First-principles data

PET-OMAD-S+D3(BJ) (machine-learned potential) predicts that Bi4Se7S (space group Cm) has an average volume per atom of 24.6 Å3/atom.
HSE gives Ba6MgAg (space group No. 139) an average volume per atom of 53.2 Å3/atom.
MACE-MPA-0 (machine-learned potential) predicts that Lu2HfN2S2 (space group No. 139) has an average volume per atom of 16.5 Å3/atom.
GAM predicts that Pt3Ni4Si (space group No. 123) (at 9 GPa) has an average volume per atom of 12.2 Å3/atom.
CHGNet 0.3.0 (machine-learned potential) predicts that PrNi5 (space group No. 191) (+0.8% (0001) biaxial strain) has an average volume per atom of 14.2 Å3/atom. In the lab, unstrained PrNi5 (P6/mmm) shows a volume of 14.12 Å³/atom (diffraction).
r2SCAN+rVV10 gives rock-salt InAs (space group Fm-3m) an average volume per atom of 22.7 Å3/atom. When InAs (F-43m) is measured, the volume is 27.79 Å³/atom (diffraction).
r²SCAN predicts that Y4PtAl3 (space group Pmm2) (-1.5% biaxial strain in the (010) plane) has an average volume per atom of 23.8 Å3/atom.
r2SCAN+rVV10 predicts that Zr3TaSe8 (space group No. 166) has an average volume per atom of 25.3 Å3/atom.